r²SCANh run on VTa3O10 (Pm), at a pressure of 15 GPa finished: theoretical band gap = 2.69 eV
DFT-r2SCAN run on Tl6SiGeF14 (Cmmm), (100) biaxial strain, ε = +1.2% finished: effective mass of electrons = 0.49 m_0
DFT-PBEsol run on tungsten tetraboride (Immm), (001) biaxial strain, ε = -0.75% finished: volume = 8.3 Å^3/atom; vs lab value: unstrained WB4 (P63/mmc): volume = 7.42 Å³/atom (diffraction)
MACE-MPA-0 (machine-learned potential) run on AlIn2As2Sb (P3m1), (0001) biaxial strain, ε = -2.4% finished: total energy per atom referenced to zero strain = 9.959 meV atom⁻¹, average in-plane normal stress (+ tensile, − compressive) = -2.299 GPa